DFT results

| Crystal | Space group | System | Functional | Result | lab value |
|---|---|---|---|---|---|
| HfGe | Pnma | dilute U solute | r2SCAN | solution energy of U on the Hf site -0.14 eV; ΔH_sol(U on Hf site) at saturation 0.97 eV; volume change per U atom substituting for Hf 11.2 Å^3; U–vacancy binding energy for U on the Hf site 0.03 eV | - |
| Li2Mg3Ge2Se8 | P-4 | - | derived from HSE06, and from the study of doping limits (r2SCAN, against HSE06's band edges) | width of the Fermi-level window between the doping limits 0.50 eV | - |
| BaCa7Cu8N8 | I-4m2 | - | r2SCAN | modulus of rigidity (G) 47 GPa; Young's modulus of elasticity 122 GPa | - |
| NaTi3N4 | R-3m | - | r2SCAN | E_f -1.60 eV atom⁻¹ | - |
| ordered Hf0.5Ti0.5O2 | C2/c | - | r2SCAN | modulus of rigidity (G) 97 GPa; Young's modulus of elasticity 256 GPa | - |
| CaCu5-type ThCo5 | - | - | r2SCAN | degree of current spin polarization (negative when minority-spin dominated) 45 %; minimum directional plasma frequency 3.02 eV; intraband plasma frequency maximised over crystal directions 3.81 eV; product of bulk resistivity and electron mean free path 15.8 10⁻¹⁶ Ω m²; ρλ along the best axis 12.8 10⁻¹⁶ Ω m²; ρ0λ along the worst transport axis 18.0 10⁻¹⁶ Ω m² | - |
| ScHf2PtGeSi | Cmcm | - | r2SCAN | volumetric mass density 10.45 g/cm^3; energy relative to competing phases 67 meV/atom; cohesive energy per atom 6.11 eV atom⁻¹; DOS at the Fermi level 0.59 per eV per atom | - |
| NaFePt2 (011) | Pnma | - | r2SCAN | electron work function 2.99 eV | - |
| Ca3N2 | Ia-3 | - | HSE06 | calculated E_gap 2.06 eV | band gap = 1.55 eV (α, anti-bixbyite) |
| Zr3Mo2Ga3B | P63/mcm | - | PBEsol | V/N 15.9 A^3/atom | - |
| NaCa5Nb6O19 | Cmc21 | - | r2SCAN | E_f -3.05 eV atom⁻¹ | - |
| IrSn2Ge | Cmce | - | r2SCAN | volumetric mass density 10.31 g/cm^3; energy relative to competing phases 99 meV/atom; cohesive energy per atom 4.51 eV atom⁻¹; DOS at the Fermi level 0.26 per eV per atom | - |
| alpha-SnS | Pnma | - | r2SCAN | V/N 25.5 A^3/atom | volume = 24.19 Å³/atom (diffraction) |
| GaI | Cmcm | - | HSE06+D3 | calculated E_gap 1.74 eV | - |
| InAlO3 | C2/m | - | HSE06 | calculated E_gap 4.34 eV | - |
| NH4Mo7S14·3NH3 | P3 | - | r2SCAN+rVV10 | V/N 15.3 A^3/atom | - |
| CsSi2P3 (001) | P-4m2 | - | r2SCAN+rVV10 | surface energy per unit area 0.19 J m⁻² | - |
| MgTa2O6 | P-31m | - | NEVPT2 | position of the ³T_2(³F) band of Ni²⁺ 0.65 eV; Ni²⁺ ³A_2 → ³T_1(F) transition energy 1.13 eV; Ni²⁺ ³T_1(P) band position 2.88 eV | - |
| TaBO4 | I41/a | - | r2SCAN | calculated E_gap 3.58 eV | - |
| PtIn (110) | P213 | - | r2SCAN | surface energy per unit area 1.03 J m⁻² | - |
| CdIn2GeN4 | I-42m | - | QSGW | calculated E_gap 1.83 eV | - |
| Hf6Ga2Pb3C3 | R-3m | - | r2SCAN | E_f -0.67 eV atom⁻¹ | - |
| AgAu2Sc3O6 | C2/m | - | the study of doping limits (r2SCAN, against HSE06's band edges) | p-type doping limit relative to the valence band maximum -0.86 eV; n-type dopability limit below the conduction-band minimum (CBM) 1.79 eV | - |
| Zn2(NH2)F3 | Pmmn | - | r2SCAN+rVV10 | self-trapping energy for holes 0.92 eV; depth of the hole polaron level 2.06 eV | - |
| CsTa9W4GaBi4 | Pmmm | - | r2SCAN | product of bulk resistivity and electron mean free path 61.4 10⁻¹⁶ Ω m²; ρλ along the best axis 40.8 10⁻¹⁶ Ω m²; degree of current spin polarization (negative when minority-spin dominated) 0.00 % | - |
| Zr9Ta3Pd32Al14 | P4mm | - | r2SCAN | modulus of rigidity (G) 67 GPa; Young's modulus of elasticity 178 GPa | - |
| Y4Ga2O9 | P21/c | (20-1) surface | r2SCAN | surface energy per unit area 1.20 J m⁻² | - |
| RbAg2NbS4 | I222 | - | r2SCAN | V/N 26.1 A^3/atom | - |
| L21 TmAu2In | - | - | r2SCAN | E_f -0.78 eV atom⁻¹ | - |
| KCrP | P4/nmm | compare: mixture | RPBE | RPBE band gap 0.00 eV | - |
| orthorhombic BeSiN2 | Pna21 | interstitial F | the study of a defect (r2SCAN, against HSE06's band edges) | defect formation enthalpy at mid-gap EF under the growth conditions most favourable to the defect 6.05 eV; formation energy of interstitial F at mid-gap, referenced to elemental F 1.76 eV | - |
| WMoGaB2 | Pmmn | - | r2SCAN | modulus of rigidity (G) 167 GPa; Young's modulus of elasticity 414 GPa | - |